Computed values

Compound  Space group  Case  Theory  Result  observed
BaAg₂  No. 191  -  PBEsol+D3(BJ)  electronic DOS in a window of about ±0.4 eV centered on the Fermi energy 0.432 states/eV per atom  -
AlB2-type ZrB₂  -  -  DFT (LDA)  electronic DOS in a window of about ±0.4 eV centered on the Fermi energy 0.106 states/eV per atom; isotropic shear modulus μ (Hill approximation) 254.0 GPa; E_VRH 577.2 GPa; elastic modulus C11 611.8 GPa; elastic modulus C12 60.22 GPa; elastic modulus C13 137.4 GPa  shear modulus = 221 GPa, Young's modulus = 490 GPa (hexagonal, 293 K), C11 = 568 GPa (hexagonal), C12 = 56.9 GPa (single crystal, 300 K), C13 = 120.5 GPa (single crystal, 300 K)
HfZr₂AlN  No. 63  -  HISS  electronic DOS in a window of about ±0.4 eV centered on the Fermi energy 0.376 states/eV per atom  -
1T-PdSe₂  No. 164  -  optB88-vdW  electronic DOS in a window of about ±0.4 eV centered on the Fermi energy 0.420 states/eV per atom; isotropic shear modulus μ (Hill approximation) 21.72 GPa; E_VRH 57.55 GPa; elastic modulus C11 127.8 GPa; elastic modulus C12 49.26 GPa; elastic modulus C13 34.88 GPa  -
Cu6InSn  P4/nmm  2 + 2 superlattice  DFT-HSE06  electronic DOS in a window of about ±0.4 eV centered on the Fermi energy 0.211 states/eV per atom; isotropic shear modulus μ (Hill approximation) 32.45 GPa; E_VRH 88.48 GPa; Poisson's ratio (Voigt–Reuss–Hill average) 0.363  -
Zr2CuAsP  P3m1  4 + 4 superlattice  AM05  electronic DOS in a window of about ±0.4 eV centered on the Fermi energy 0.459 states/eV per atom  -
MoWSiGe₃  No. 8  2:2 superlattice  DFT (LDA)  electronic DOS in a window of about ±0.4 eV centered on the Fermi energy 0.229 states/eV per atom  -
CaYSe₂  No. 123  -  DFT (LDA)  electronic DOS in a window of about ±0.4 eV centered on the Fermi energy 0.328 states/eV per atom  -
HfV2MoN2  Imm2  -  SG4  electronic DOS in a window of about ±0.4 eV centered on the Fermi energy 0.645 states/eV per atom  -
Y₄Ru₂Zn₂BC  No. 51  2:2 superlattice  DFT-HSE06  electronic DOS in a window of about ±0.4 eV centered on the Fermi energy 0.363 states/eV per atom  -
AgCuAuInBi2  Pm  2 + 2 superlattice  DFT-r2SCAN  electronic DOS in a window of about ±0.4 eV centered on the Fermi energy 0.359 states/eV per atom  -
Hf₂CuPd  No. 99  1:1 superlattice  PBEsol+SOC  electronic DOS in a window of about ±0.4 eV centered on the Fermi energy 0.549 states/eV per atom  -
Y₂Co₃RuSi₄  No. 115  -  DFT-r2SCAN  electronic DOS in a window of about ±0.4 eV centered on the Fermi energy 0.487 states/eV per atom; degree of spin polarisation around E_F 16.43 %  -
SrMg₂InO  No. 123  -  DFT-PBEsol  electronic DOS in a window of about ±0.4 eV centered on the Fermi energy 0.364 states/eV per atom  -
B19 TiAu  No. 51  -  DFT-PBEsol  electronic DOS in a window of about ±0.4 eV centered on the Fermi energy 1.079 states/eV per atom; degree of spin polarisation around E_F 7.21 %; maximum spin magnetic moment on a single atom 0.420 μ_B  ordered moment = 0.15 μB (for Ti, at 2 K, by neutron diffraction, on a polycrystal)
Sc₂RuLi  No. 225  -  DFT-HSE06  electronic DOS in a window of about ±0.4 eV centered on the Fermi energy 0.548 states/eV per atom  -